Simulation summary

Within HSE06, PbSb2O6-type SrSb2O6 [P-31m, No. 162] is found to have a cell volume per atom of 14.5 Å³ per atom. In the lab, it shows a volume of 14.35 Å³/atom (294 K, diffraction). monoclinic Sn4Co3 [C2/m, No. 12] was studied in r2SCAN, where its formation energy equals 0.07 eV per atom.